[PBE+D3] Sb2Se3 [C2/m, monoclinic] (remark: doubtful: the gap is so narrow that the bands may be crossed or inverted): calculated smallest direct gap = 0.142 eV; vs experiment: Sb2Se3 (orthorhombic, Pnma): smallest direct gap = 1.17 eV (298 K)
[optB88-vdW] 2H-WS2 [P6_3/mmc, hexagonal]: lowest optical phonon at the zone centre (negative if imaginary) = 25.51 cm⁻¹
[rVV10] H4FePtO4 [P2/m, monoclinic]: density = 5.837 g/cm³, mean distance to the nearest neighbour = 1.225 Å, lattice constant a = 4.340 Å, lattice constant b = 3.388 Å, lattice constant c = 6.173 Å, β of the conventional cell = 90.97 °
[PET-MAD-S 1.6+D3(BJ) (machine-learned potential)] In2PAs [P3m1, trigonal], ordered P3m1 structure with 17% unlike-atom pairs: volume = 26.6 Å³ per atom
[PBEsol] In4Al2N5P [Cm, monoclinic], under biaxial strain of +3.6% in the (001) plane: calculated band gap = 0.00 eV
[PBEsol] W2Mo [P-3m1, trigonal], under biaxial strain of +1.5% in the (0001) plane: lowest optical phonon at the zone centre (negative if imaginary) = 151.0 cm⁻¹
[SevenNet-0+D3(BJ) (machine-learned potential)] vacancy-ordered double perovskite Rb2SnBr6, under 2 GPa: volume = 30.2 Å³ per atom
[PBEsol] Cr2SeTe [Pmn2_1, orthorhombic], under uniaxial strain of +2.4% in the [100] direction: magnetic moment = 0.00 μB per atom
[PBE] ScGaN2 [C2/m]: formation energy = -0.91 eV per atom
[PBE] ZnSiN2 [P21/c], -1% biaxial strain in the (001) plane: lattice constant a = 5.320 Å, lattice constant b = 6.209 Å, lattice constant c = 5.344 Å, density = 4.575 g/cm³, mean distance to the nearest neighbour = 1.813 Å, shortest distance from Zn to its first shell of neighbours = 1.973 Å
[HSE06@PBE] Al2Te3 [P6_1, hexagonal], under 2 GPa: calculated band gap = 1.48 eV; vs experiment: Al2Te3 (phase not stated) at ambient pressure: band gap = 2.4 eV
[PET-OMat-S (machine-learned potential)] RhCo [P-6m2, hexagonal], under biaxial strain of -2% in the (0001) plane: energy relative to the unstrained cell = 10.43 meV/atom, mean in-plane stress, positive in tension = -6.231 GPa
[PBEsol] Cs2TiF6 [P-3m1, trigonal], under biaxial strain of +1.5% in the (0001) plane (remark: without LO-TO splitting): highest zone-center phonon = 574 cm⁻¹
[rVV10] Ti2PtPdSi4 [Pm, monoclinic]: volume = 16.0 Å³ per atom
[PET-MAD-S 1.6 (machine-learned potential)] TiCrP [P-62m, hexagonal], under 20 GPa: volume = 11.6 Å³ per atom; vs experiment: TiCrP (P-62m) at ambient pressure: volume = 12.96 Å³/atom (diffraction)
[PBE] Ni6InAs [P4/mmm], -0.5% biaxial strain in the (001) plane: calculated band gap = 0.00 eV
[PBE] Mn2SSe [P-6m2, hexagonal] (remark: doubtful: it includes the strain energy of another functional's geometry): formation energy = -0.45 eV per atom
[PBEsol] TaNb2W3 [C2/m, monoclinic]: density of states within about 0.4 eV of the Fermi level = 0.678 states/eV per atom, energy relative to the Amm2 order = 0.560 meV/atom
[PBE+U] Ca3Mn2InO8 [Pmm2]: formation energy = -2.52 eV per atom
[r²SCAN+D3(BJ)] SiH [P-3m1, trigonal], under biaxial strain of -2% in the (0001) plane: volume = 15.6 Å³ per atom; vs experiment: unstrained SiH (P-3m1): volume = 17.15 Å³/atom (diffraction)
[CHGNet 0.3.0 (machine-learned potential)] K2HgO2 [I4/mmm, tetragonal], under biaxial strain of -1% in the (110) plane: energy relative to the unstrained cell = 1.134 meV/atom, mean in-plane stress, positive in tension = -0.769 GPa
[PBE] LiMnS2 [R-3m], -1.5% biaxial strain in the (10-10) plane (remark: not the ground state): density of states within about 0.2 eV of the Fermi level = 0.462 states/eV per atom, mean Fermi velocity = 3.331 10⁵ m/s, spin polarisation near the Fermi level = 76.69 %, largest spin moment on one atom = 3.638 μB, energy relative to the unstrained cell = 2.859 meV/atom, mean in-plane stress, positive in tension = -1.578 GPa
[PBE] YCoGa5 [P4/mmm, tetragonal], under 6 GPa (remark: without LO-TO splitting): highest zone-center phonon = 275 cm⁻¹
[PET-OMAD-S (machine-learned potential)] VTiCN [P4/mmm]: lowest optical phonon at the zone centre (negative if imaginary) = 228.8 cm⁻¹
[HSE06@PBE] MgHgI4 [P-4m2, tetragonal], under biaxial strain of -0.75% in the (001) plane: calculated band gap = 2.71 eV
[PBE] CdSnAsBi [R3m, rhombohedral]: volume = 34.0 Å³ per atom
[LDA] NiCo5Pd2 [P3m1], -1.5% biaxial strain in the (0001) plane: magnetic moment = 1.10 μB per atom
[PBE] antifluorite Li2O, under 1.5 GPa: electron effective mass = 0.52 electron masses
[r2SCAN] rhombohedral GeSe: volume = 23.4 Å³ per atom; vs experiment: GeSe (Pnma): volume = 22.91 Å³/atom (diffraction)
[PBEsol] PbBe2Ge2 [P4/nmm, tetragonal], under uniaxial strain of +1.5% in the [100] direction (remark: doubtful: the k-mesh, or the interpolation on it, may be too coarse): density of states within about 0.2 eV of the Fermi level = 0.222 states/eV per atom
[PBEsol] Li2TaNbO6 [R3, rhombohedral], +2% axial strain along [0001] at fixed cross-section: calculated smallest direct gap = 3.464 eV
[GLLB-SC] MgCd2O3 [P-3m1, trigonal], under biaxial strain of +1% in the (0001) plane: calculated band gap = 1.89 eV